Simulation summary

Tersoff (force field) predicts that wurtzite CSi (ε_[0001] = -0.5%, uniaxial) has a strain energy per atom of 0.442 meV per atom and an axial stress under uniaxial loading (tensile positive) of -2.813 GPa.

SevenNet-l3i5 (machine-learned potential) gives Mg4ZrGeO8 (space group C2/m) a cell volume per atom of 11.5 Å^3/atom.

vdW-DF-C09 predicts that GeMg2O2Se2 (space group Cm, #8) (ε_[010] = -4.5%, uniaxial) (remark: doubtful) has a hole effective mass (harmonic mean over directions) of 1.321 mₑ.

DFT (PBE) gives CoCu (space group P-6m2) a net magnetization of 0.78 μB per atom.

DFT (PBEsol) gives Ga2SeTe3Tl2 (space group Fmm2, #42) (ε_[100] = -1.5%, uniaxial) (remark: doubtful: the k-points may have missed a band edge, or a crossing of bands) a theoretical band gap Eg of 0.15 eV.

PET-MAD-S 1.6+D3(BJ) (machine-learned potential) gives CuInS2 (space group P3m1, #156) a cell volume per atom of 20.9 Å^3/atom. As measured, CuInS2 (I-42d) has a volume of 21.22 Å³/atom (diffraction).

DFT (r2SCAN) predicts that IrAgCuAl9 (space group P4mm) (remark: doubtful: it includes the strain energy of another functional's geometry) has a ΔHf of -0.15 eV per atom.

DFT (PBE) gives a two-dimensional crystal of GeSb2Te4 (remark: doubtful) an electron affinity (EA) of 4.83 eV.

TPSS predicts that CrNbO4 (space group I-4m2, #119) (remark: doubtful) has an electronic DOS in a window of about ±0.2 eV centered on the Fermi energy of 0.068 states/eV per atom and a degree of spin polarisation around EF of 61.02 %.

rev-vdW-DF2 predicts that PtMoSe2Te2 (space group Pm) has a cell volume per atom of 23.6 Å^3/atom.

rigid-ion Morse (force field) predicts that Ba3SrZr2O8 (space group Amm2) has a cell volume per atom of 16.8 Å^3/atom.

PET-OMat-S (machine-learned potential) predicts that MgMn4S6 (space group R-3, #148) (-3.6% (0001) biaxial strain) has a strain energy per atom of 8.149 meV per atom and an average in-plane stress (tensile positive) of -1.598 GPa.